Simulation summary

When C15 Al2Pu is calculated with MACE-MPA-0 (machine-learned potential) (remark: not the ground state), the average volume per atom is 20.0 Å3/atom.

When Ga4AlP2As3 (Imm2) is calculated with DFT-PBEsol, the average volume per atom is 21.7 Å3/atom.

When Zr5RuN5 (C2/m, No. 12) (uniaxial strain ∥ [100]: +1.5%) is calculated with SevenNet-l3i5 (machine-learned potential), the average volume per atom is 13.1 Å3/atom.

When Pt3SeS3Te2 (P3m1, No. 156) (ordering with P3m1 symmetry, 67% of pairs unlike) is calculated with r2SCAN+D3(BJ), the average volume per atom is 20.3 Å3/atom.

We ran DFT-PBEsol on Co3Cu7 (C2/m) and found that its average volume per atom is 11.1 Å3/atom.

We ran HISS on Zr2O (P42/mnm) and found that its average volume per atom is 15.8 Å3/atom.

When Pt13Pd2 (P-1, No. 2) is calculated with DFT-r2SCAN, the average volume per atom is 15.2 Å3/atom.

When Rh2Re2Ba2As3P (C2, No. 5) (under 4.5 GPa pressure) is calculated with DFT-PBEsol, the average volume per atom is 19.9 Å3/atom.

When NiInF3 (Pm-3m, No. 221) is calculated with PET-OMat-S (machine-learned potential), the average volume per atom is 14.2 Å3/atom.

We ran DFT-r2SCAN on CuNi (Pm-3m, No. 221) and found that its average volume per atom is 10.9 Å3/atom.

We ran rVV10 on C4N5Se3 (P-1, No. 2) and found that its average volume per atom is 14.6 Å3/atom.

We ran DFT-PBEsol on SnGe3Si6 (Imm2, No. 44) and found that its average volume per atom is 22.0 Å3/atom.

We ran DFT-r2SCAN on Pb3Hg2S4Te (R3m) (at 2 GPa) and found that its average volume per atom is 25.0 Å3/atom.

We ran DFT-r2SCAN on NiPd (Cmcm, No. 63) (spin polarisation off) and found that its average volume per atom is 12.9 Å3/atom.

Experimentally, C14H8Fe2N6O4S4 (P-1) at ambient pressure has a volume of 12.81 Å³/atom (273 K, diffraction). We ran r2SCAN+D3(BJ) on C14H8Fe2N6O4S4 (P-1, No. 2) (under 8 GPa pressure) and found that its average volume per atom is 9.7 Å3/atom.

We ran DFT-HSE06 on Ca3HgO (Pm-3m) and found that its average volume per atom is 22.8 Å3/atom.

We ran MACE-MPA-0+D3(BJ) (machine-learned potential) on HgAlInSe2Te2 (C2) and found that its average volume per atom is 30.4 Å3/atom.

When rock-salt tin monophosphide is calculated with DFT-PBEsol, the average volume per atom is 21.0 Å3/atom.

When NbLu3O7 (Cmcm, No. 63) is calculated with DFT-r2SCAN, the average volume per atom is 12.5 Å3/atom.

When Ga2CuFe (P4/mmm, No. 123) (uniaxial strain ∥ [001]: -1.2%) is calculated with DFT-PBEsol, the average volume per atom is 12.4 Å3/atom.

When SnNiRhCeSb (P4/nmm, No. 129) is calculated with PET-OMat-S (machine-learned potential), the average volume per atom is 20.4 Å3/atom.

Experimentally, AgAlS2 (P3m1) has a volume of 18.14 Å³/atom (diffraction). When AgAlS2 (P-4m2) is calculated with PET-OMat-S (machine-learned potential), the average volume per atom is 21.6 Å3/atom.

When In4NPSb2 (P3m1, No. 156) is calculated with DFT-r2SCAN, the average volume per atom is 27.4 Å3/atom.

When NaTbSe2 (R-3m) is calculated with DFT-PBEsol, the average volume per atom is 25.2 Å3/atom.

When Ru11Si5 (Pm-3m, No. 221) is calculated with DFT-HSE06, the average volume per atom is 13.0 Å3/atom.

We ran PET-OMat-S (machine-learned potential) on Zr2TiV2N5 (R3m, No. 160) and found that its average volume per atom is 10.3 Å3/atom.

We ran Stillinger-Weber (force field) on HgCd7SeTe7 (Pmm2, No. 25) and found that its average volume per atom is 33.2 Å3/atom.

When In2ScS4 (Imma, No. 74) is calculated with MACE-MPA-0 (machine-learned potential), the average volume per atom is 23.7 Å3/atom.

When Al3Sc2BN6 (R3, No. 146) is calculated with PET-OMat-S (machine-learned potential), the average volume per atom is 10.8 Å3/atom.

We ran rVV10 on CoNbSe2 (P-4m2, No. 115) and found that its average volume per atom is 21.6 Å3/atom.

When SrTe3 (P-421m, No. 113) (under 1 GPa pressure) is calculated with DFT-PBEsol, the average volume per atom is 30.3 Å3/atom.

Experimentally, ZrSiO4 (I41/amd) has a volume of 10.94 Å³/atom (diffraction). We ran MACE-MPA-0+D3(BJ) (machine-learned potential) on ZrSiO4 (Pmmm) and found that its average volume per atom is 10.7 Å3/atom.